DFT results

When Rh6LaSi4 in No. 187 is calculated with r²SCAN, the V/N is 15 Å^3/atom.

We ran r2SCAN+rVV10 on Na2ThAs2 in P-3m1 and found that its V/N is 26 Å^3/atom.

When MnPd6Au in P4/mmm is calculated with r²SCAN, the V/N is 15 Å^3/atom.

When LaUO4 in R-3m is calculated with r2SCAN+U, the V/N is 14 Å^3/atom.

In the lab, C12H16AuS8 (P1) shows a volume of 12.58 Å³/atom (293 K, diffraction). We ran r2SCAN+rVV10 on C12H16AuS8 in P1 and found that its V/N is 12 Å^3/atom.

When FeCuRbBr5 in No. 1 is calculated with r2SCAN+U+rVV10, the V/N is 30 Å^3/atom.

We ran r²SCAN on Ti3MnCu2Se8 in No. 166 and found that its V/N is 21 Å^3/atom.

We ran r2SCAN+U on CsFeHPO4F2 in No. 20 and found that its V/N is 14 Å^3/atom.